Relaxed structures from a DFT study of In on B's site in BN (P63/mmc)

They can include metastable forms and reference structures, such as a clean host or a free molecule. Learned potentials proposed many of the starting structures, and made any amorphous part.

A periodic cell (B47InN48, charge -1, atomic moments summing to 0.6 μB), relaxed in r2SCAN+rVV10 with forces of up to 0.25 eV/Å left:
96
Lattice="3.7508 -6.4965 6.5286 -7.5016 0 6.5286 -5.001 -8.662 0" pbc="T T T"
B -1.298 -0.755 1.102
N -0.004 -1.44 1.322
B -0.001 -2.877 1.517
N -2.508 -1.446 1.474
N -5.026 -5.625 1.563
B -3.763 -5.024 1.637
N -3.742 -3.574 1.608
N -1.247 -3.607 1.599
B -2.495 -2.878 1.583
B -2.479 -7.247 1.704
N -2.507 -5.779 1.733
B -1.26 -5.057 1.686
N -3.622 -8.055 1.765
In -5.42 -7.406 2.493
N -5.002 -11.539 4.847
B -3.747 -12.277 4.897
N -2.495 -11.546 4.909
B -7.504 -10.103 4.943
B -2.492 -10.11 4.914
N -8.75 -9.38 4.925
N -1.244 -9.381 4.881
B -1.235 -7.937 4.92
N 0.008 -7.214 4.901
B 0.015 -5.762 4.898
N -1.251 -5.047 4.869
B -6.25 -3.607 4.901
B -3.75 -3.604 4.922
B -1.248 -3.604 4.864
N -4.999 -2.886 4.894
N -2.501 -2.883 4.892
B -5.006 -1.437 4.903
B -4.998 -10.106 4.955
N -6.251 -9.386 5.032
N -3.747 -9.381 4.983
B -8.755 -7.936 4.969
N -2.491 -7.215 5.008
B -7.502 -5.773 5
B -2.491 -5.77 4.96
N -6.246 -5.054 5.001
N -3.746 -5.049 5.003
N 1.243 -5.038 4.968
B -6.257 -7.943 5.082
B -3.729 -7.945 5.079
N -7.503 -7.216 5.071
B -4.993 -5.76 5.092
N -4.986 -7.213 5.166
B 2.502 -5.776 5.432
N -2.696 -14.55 7.105
B -3.813 -13.736 7.606
N -3.753 -12.268 7.799
B -2.502 -11.483 7.926
B -4.986 -11.55 8.021
N -9.957 -10.148 8
N -2.517 -10.044 8.017
B -11.202 -9.418 8.014
N -0.02 -5.768 7.996
N -6.238 -12.268 8.118
N -4.988 -10.103 8.13
B -8.728 -9.393 8.107
B -1.247 -9.36 8.116
B -3.755 -9.35 8.125
N -8.71 -7.949 8.141
B -0.004 -7.211 8.05
B -1.252 -5.046 8.143
N -6.249 -3.603 8.143
B -4.981 -2.907 8.104
B -7.486 -11.551 8.161
N -7.478 -10.111 8.155
B -6.234 -9.383 8.185
N -6.234 -7.938 8.228
N -3.751 -7.915 8.235
N -1.25 -7.919 8.176
B -7.483 -7.217 8.207
B -2.497 -7.203 8.23
N -7.499 -5.771 8.232
B -6.254 -5.043 8.231
N -3.732 -3.617 8.185
B -4.998 -7.2 8.262
N -5.001 -5.762 8.259
N -2.497 -5.765 8.252
B -3.747 -5.05 8.253
N -6.245 -9.386 11.338
N -6.244 -13.712 11.447
B -6.249 -12.271 11.425
N -4.992 -11.551 11.425
N -7.494 -11.548 11.389
B -7.494 -10.108 11.37
B -4.996 -10.107 11.369
N -3.744 -9.389 11.36
B -6.232 -7.935 11.405
B -3.756 -7.936 11.423
B -7.512 -14.424 11.495
B -8.744 -12.287 11.478
N -4.993 -7.233 11.493
N -2.497 -7.216 11.451
N -8.736 -13.706 11.579
